Task: estimate the HSE03 result for rhombohedral Cr2S3 (space group R-3).
Answer: net magnetic moment 0.00 μB/atom

Q: What does PBE give for PdCo (space group #164) (-2% biaxial strain in the (0001) plane) (remark: not the ground state)?
A: The net magnetic moment is 0.00 μB/atom.
Measurements on unstrained PdCo (alloy, Fm-3m) find a saturation moment per atom of 1.165 μB (magnetic induction).